Computed values

Compound & Space group & Case & Functional & Remark & Result & measured \\
\hline
BiSSe & C2/m, No. 12 & - & optB88-vdW & - & calculated lowest direct band-gap energy E_dir 0.896 eV & - \\
CoFe2Ni & P4mm, No. 99 & +1.5% uniaxial strain along [100] & MACE-MPA-0 (machine-learned potential) & - & volume 11.6 Å³ per atom & - \\
ordered Zr0.75Ti0.25Se2 & Amm2, No. 38 & - & DFT-LDA & doubtful: it includes the strain energy of another functional's geometry & heat of formation -1.10 eV/atom & - \\
Ag2GeH8Zn & P3m1, No. 156 & - & PET-MAD-S 1.6 (machine-learned potential) & - & heat of formation 0.43 eV/atom & - \\
ordered In0.25Ga0.75Sb & P3m1, No. 156 & - & PET-OMat-S (machine-learned potential) & - & heat of formation -0.12 eV/atom & - \\
Ge2TaW & P4/mmm, No. 123 & - & r2SCAN meta-GGA & - & volume 17.3 Å³ per atom & - \\
C3GePb4 & P-4m2, No. 115 & +2% biaxial strain in the (001) plane & r2SCAN meta-GGA & - & volume 22.2 Å³ per atom & - \\
Be5Cd3Hg3S12Zn & P31m, No. 157 & -4.5% biaxial strain in the (0001) plane, other dimensions held & r2SCAN meta-GGA & - & average nearest-neighbor distance 2.217 angstrom; minimum first-shell coordination distance d_min of Hg 2.418 angstrom; distance from mercury to the furthest atom in its first coordination sphere 2.512 angstrom & - \\
InGaAl2Sb4 & P3m1 & -1% biaxial strain in the (0001) plane & DFT (PBE) & doubtful: the gap is so narrow that the bands may be crossed or inverted & calculated energy gap 0.08 eV & - \\
AlCl2FeO2 & - & atomically thin sheet & DFT-LDA & not the ground state & calculated energy gap 0.00 eV & - \\
CdZnTe2 & R3m & +3.38% shear strain between [1-100] and [11-20] & HSE06@PBE & - & calculated lowest direct band-gap energy E_dir 1.440 eV & - \\
cubic SrTiO3 & Pm-3m & -0.5% biaxial strain in the (001) plane & HSE06 hybrid DFT & - & calculated energy gap 3.24 eV & unstrained SrTiO3 (perovskite, Pm-3m): band gap 3.25 eV (ellipsometry) \\
CoCu6Pt & P-6m2, No. 187 & +1.5% biaxial strain in the (0001) plane & DFT (PBE) & - & magnetization M 0.19 μB per atom & - \\
fluorite-type CoSi2 & - & -2.25% biaxial strain in the (111) plane & GFN1-xTB (tight binding) & without LO-TO splitting & maximum zone-center phonon frequency (no LO-TO splitting) 354 cm-1 & - \\
Co4NiPd3 & Amm2, No. 38 & - & EAM (force field) & - & minimum optical phonon frequency ω_min at the Γ point (imaginary modes negative) 98.75 cm-1 & - \\
Ca2Cl2CuO2 & I4/mmm, No. 139 & -1% biaxial strain in the (001) plane & PBEsol+D3 & - & density of states N(E) averaged over approximately EF ± 0.2 eV 0.110 states/eV per atom & - \\